compound; symmetry; system; functional; volume [Å³ per atom]; experimental value
CoNbO4; #65; at 10 GPa; WC; 9.7; CoNbO4 (C2/m) at ambient pressure: volume = 11.76 Å³/atom (diffraction)
BaSnZr2O6; #25; -3.6% biaxial strain in the (010) plane; GGA-PBE; 14.4; -